Calculated properties

1. WNbS2Se2 (Pm): GFN1-xTB (tight binding) density of states within about 0.4 eV of the Fermi level 0.546 states/eV per atom
2. ordered MgS0.5Se0.5 (Ima2): r²SCAN density 2.725 g/cm³, mean distance to the nearest neighbour 2.482 Å, lattice constant a 8.192 Å, lattice constant b 8.195 Å, lattice constant c 11.59 Å
3. Mn2P (P-62m), FM: r²SCAN (remark: doubtful: it includes the strain energy of another functional's geometry) formation energy -0.53 eV per atom
4. VSe2 (P-3m1): PBE+D3(BJ) (remark: not the ground state; without LO-TO splitting) highest zone-center phonon 349 cm⁻¹
5. Mo2Se3Te (P3m1): PBE0 theoretical band gap 1.73 eV; vs observed: Mo2Se3Te (alloy, P63/mmc): optical gap = 1.42 eV (1 layer, photoluminescence peak)
6. NbBiSr2O6 (P4/mmm): LAK density of states within about 0.2 eV of the Fermi level 0.123 states/eV per atom
7. Cu3Ir (Cmmm): MACE-MPA-0 (machine-learned potential) bulk modulus 179 GPa
8. CdZnS2 (P3m1), +2% biaxial strain in the (0001) plane: GGA-PBEsol hole mass (harmonic mean over directions) 0.381 m_e, energy relative to the unstrained cell 5.757 meV/atom, mean in-plane stress, positive in tension 2.205 GPa
9. LiSbO2 (P3m1), at a pressure of 1 GPa: PBE+D3(BJ) lattice constant a 3.823 Å, density 4.589 g/cm³, mean distance to the nearest neighbour 2.098 Å, shortest distance from Sb to its first shell of neighbours 1.981 Å, longest distance from Sb to its first shell of neighbours 1.981 Å, change in volume -1.791 %
10. ScBa2SbO6 (P4/mmm), P4/mmm ordering, 67% unlike pairs: MACE-MPA-0 (machine-learned potential) volume 14.4 Å³ per atom
11. MoSe2, atomically thin sheet: revPBE lowest optical phonon at the zone centre (negative if imaginary) 154.6 cm⁻¹
12. ordered CuS0.5Se0.5 (P3m1), under biaxial strain of -0.75% in the (0001) plane: GGA-PBEsol strain normal to the (0001) plane 0.452 %
13. Zn2Mg2SSe3 (P3m1), under biaxial strain of +1% in the (0001) plane: PBE0@PBE theoretical smallest direct gap 3.625 eV
14. Cu (Fm-3m): AM05 volume 11.3 Å³ per atom; vs observed: volume = 11.58 Å³/atom (diffraction)
15. Pt2LaSi2 (P4/nmm): WC volume 18.2 Å³ per atom
16. MgTiO3 (P4mm), at 2.5 GPa: r²SCAN volume 12.0 Å³ per atom; vs observed: MgTiO3 (R-3) at ambient pressure: volume = 10.26 Å³/atom (diffraction)
17. Be2CdN2 (P-3m1), in the MgBe2N2 lattice: WC electron effective mass 0.47 electron masses
18. Zr3NbTi4Si8 (Pmm2), -0.8% biaxial strain in the (001) plane: GGA-PBE longest distance from Zr to its first shell of neighbours 3.098 Å, strain normal to the (001) plane 1.071 %
19. MoSeS (P-3m1), under biaxial strain of +3.6% in the (0001) plane: GFN1-xTB (tight binding) (remark: doubtful: it relaxed to a cell whose proportions differ from the given one's by over 8%) energy relative to the unstrained cell 24.60 meV/atom, mean in-plane stress, positive in tension 5.406 GPa
20. IrS2 (P-3m1): r²SCAN density of states within about 0.2 eV of the Fermi level 0.476 states/eV per atom, mean Fermi velocity 4.599 10⁵ m/s
21. B2NAs (Cm): LDA volume 10.4 Å³ per atom
22. In2Ti4CO (P-3m1), under biaxial strain of -1.5% in the (0001) plane: GGA-PBEsol strain normal to the (0001) plane 1.139 %
23. LiC (Immm), under biaxial strain of -2.25% in the (100) plane: GGA-PBE hole mass (harmonic mean over directions) 1.773 m_e, energy relative to the unstrained cell 5.596 meV/atom, mean in-plane stress, positive in tension -3.322 GPa
24. wurtzite AlN (P6_3mc): GGA-PBEsol theoretical band gap 4.11 eV; vs observed: band gap = 6.2 eV (2H, 300 K)
25. AlGa2ScO6 (R3): GW (G0W0@PBEsol) theoretical band gap 5.67 eV
26. VTiO3 (R3c), at a pressure of 5 GPa: revPBE magnetic moment 0.29 μB per atom
27. FeRuBi2O6 (R3), +3% uniaxial strain parallel to [0001]: LDA theoretical band gap 0.00 eV
28. Ga4Cr (C2/m): LDA density of states within about 0.4 eV of the Fermi level 0.556 states/eV per atom, largest spin moment on one atom 2.232 μB
29. LaYO3 (P-3m1): GGA-PBEsol hole mass (harmonic mean over directions) 8.001 m_e
30. HfZrMo2N4 (Cm): GGA-PBE theoretical band gap 0.00 eV
31. FeB (Pnma), under biaxial strain of +1% in the (010) plane: GGA-PBEsol magnetic moment 0.57 μB per atom; vs observed: unstrained FeB (FeB type, Pnma): saturation moment per atom = 0.56 μB (bulk magnetic measurements)
32. LuYAl2O6 (P4/mmm): HSE06@PBE theoretical smallest direct gap 5.478 eV